Calculated properties

hexagonal AlB$_7$N$_8$ (P$\bar{6}$m2) by hybrid DFT (HSE06) → calculated smallest direct gap 4.623 eV
tetragonal titania (P4$_2$/nmc), on the lattice of HfO2 by GW (G0W0@PBE) → calculated smallest direct gap 3.238 eV; vs experimental value: unstrained TiO2 (anatase, I41/amd): smallest direct gap = 3.5 eV
tetragonal MgSnGe$_2$O$_4$ (I4mm) by rev-vdW-DF2 → calculated smallest direct gap 1.547 eV
orthorhombic In$_6$AlGaS$_8$ (Amm2), +2.4% biaxial strain in the (010) plane by HSE06@PBE → calculated smallest direct gap 1.447 eV
α-sodium hydroxide, -1.5% uniaxial strain along [100], other dimensions held by HSEsol → calculated smallest direct gap 4.466 eV
CuAu-I ordered In$_{0.5}$Ga$_{0.5}$As, +0.8% biaxial strain in the (001) plane by DFT (r2SCAN) → calculated smallest direct gap 0.258 eV; vs experimental value: unstrained In0.5Ga0.5As (alloy, F-43m): band gap = 0.81 eV
tetragonal Na$_2$CaOF$_2$ (P4/mmm), +1% biaxial strain in the (001) plane, other dimensions held by DFT-PBEsol → calculated smallest direct gap 2.157 eV
InScN2 (Cm), on the lattice of InGaN2 by DFT (r2SCAN) → calculated smallest direct gap 2.435 eV
orthorhombic MoCr$_2$Ge$_6$ (C222), on the lattice of MoCr2Si6 by HSE03 → calculated smallest direct gap 1.000 eV
Rh2O3(II)-type gallium(III) oxide, +2.4% biaxial strain in the (001) plane, other dimensions held by HSE06@PBE → calculated smallest direct gap 3.635 eV; vs experimental value: unstrained Ga2O3 (β, C2/m): smallest direct gap = 4.9 eV (ARPES)
rhombohedral GaAlO$_3$ (R$\bar{3}$c) by DFT-PBE → calculated smallest direct gap 3.066 eV; vs experimental value: GaAlO3 (alloy, R-3c): band gap = 6.45 eV (film, XPS energy-loss onset)
cubic Na$_2$KAlF$_6$ (Fm$\bar{3}$m) by HSE06@PBE → calculated smallest direct gap 7.500 eV
rhombohedral LGSe (R3m), +1.2% shear strain between [1-100] and [0001] by r2SCAN+D3(BJ) → calculated smallest direct gap 0.258 eV; vs experimental value: unstrained LiGaSe2 (Pna21): band gap = 3.13 eV (295 K, optical transmittance)
rhombohedral BiSbSe$_2$Te (R3m) by hybrid DFT (HSE06) → calculated smallest direct gap 0.689 eV; vs experimental value: BiSbSe2Te (alloy, R-3m): band gap = 0.26 eV (5 K, onset of infrared transmittance)
orthorhombic silicon disulfide (Ibam) by GLLB-SC → calculated smallest direct gap 5.045 eV
rhombohedral LiInPI (R3m), on the lattice of LiInPBr by DFT (LDA) → calculated smallest direct gap 0.674 eV